Janus SnSSe in P3m1
functional: r2SCAN+D3(BJ)
calculated band gap: 1.23 eV
measured: SnSSe (alloy, P-3m1): band gap = 1.59 eV (nanostructure, diffuse reflectance)

RbH2PO3S in Cm
functional: PBEsol
calculated band gap: 4.55 eV

CoCu7 in Fm-3m, with the lattice vectors of Rh7Co
functional: HISS
calculated band gap: 0.00 eV

HgCd5STe5 in P3m1
functional: HSE06
calculated band gap: 0.85 eV

Ta3Ir6CuAu2 in Immm
functional: PBEsol
calculated band gap: 0.00 eV

ordered Cs0.25K0.25Rb0.5LiTe in I4mm, +1.5% (001) biaxial strain, out-of-plane dimension fixed
functional: r2SCAN
calculated band gap: 2.80 eV

TaKO3 in R-3
functional: LDA
calculated band gap: 4.55 eV
measured: TaKO3 (perovskite): band gap = 3.5 eV (indirect)

CdZnMg4S6 in C2/m, external pressure of 20 GPa
functional: HSE06
calculated band gap: 2.87 eV

CdO in Pm-3n
functional: LDA
calculated band gap: 0.18 eV
measured: CdO (phase not stated): band gap = 0.84 eV (100 K, indirect, thermoreflectance)

V6Mo3MnCr2 in Cmmm, +2.4% uniaxial strain along [010]
functional: HSE06
calculated band gap: 0.00 eV

H4PbNCl3 in R3, under +3.38% shear between [1-100] and [0001]
functional: DD-RSH-CAM
calculated band gap: 4.52 eV

CdPb2S3 in Immm, +1.6% biaxial strain in the (001) plane, other dimensions held
functional: HSE06
calculated band gap: 1.21 eV

ordered NaCd0.5Zn1.5Al0.5Ga0.5S4 in P1
functional: PBEsol
calculated band gap: 2.23 eV

Ti2PdNi3Al2 in P-4m2, +1.5% shear strain between [001] and [100]
functional: HSEsol+SOC
calculated band gap: 0.00 eV

NiMoHf2 in P4/mmm, with the lattice vectors of Hf2MoPd
functional: vdW-DF3-opt1
calculated band gap: 0.00 eV

InMnAgTe3 in P1, +3% (100) biaxial strain
functional: r2SCANh
calculated band gap: 1.24 eV

Al2AgCo2 in Cm
functional: HISS
calculated band gap: 0.00 eV

IrRu7 in Cmm2
functional: optB88-vdW
calculated band gap: 0.00 eV

AlGa3PN3 in Pm, uniaxial strain ∥ [100]: -0.8%
functional: optB88-vdW
calculated band gap: 0.00 eV

defect chalcopyrite ZnGa2S4 in I-4
functional: PBEsol
calculated band gap: 2.33 eV

Cd2InAl3O8 in R-3m
functional: evGW0@r2SCAN
calculated band gap: 3.86 eV

Au2ScMg in P4/mmm
functional: PBEsol
calculated band gap: 0.00 eV

Ti6BAs2 in P-62m
functional: HSE06
calculated band gap: 0.00 eV

RuPdCaGe2 in I-4m2
functional: SCAN
calculated band gap: 0.00 eV